DFT results

Q: What does r²SCAN give for Al4V3C6 in R-3m?
A: The atomic volume is 10 Å3/atom.

Experimentally, unstrained Nb3Sn (Pm-3n) has a volume of 18.64 Å³/atom (diffraction).
Q: What does r²SCAN give for A15 Nb3Sn (uniaxial [001] strain of +0.8%)?
A: The atomic volume is 19 Å3/atom.

Q: What does MACE-MPA-0 (machine-learned potential) give for Sn9Si7 in P3m1 (at 2 GPa)?
A: The atomic volume is 28 Å3/atom.

Q: What does GGA-PBEsol give for ScZnGaO4 in R3m (-1.2% biaxial strain in the (0001) plane)?
A: The atomic volume is 11 Å3/atom.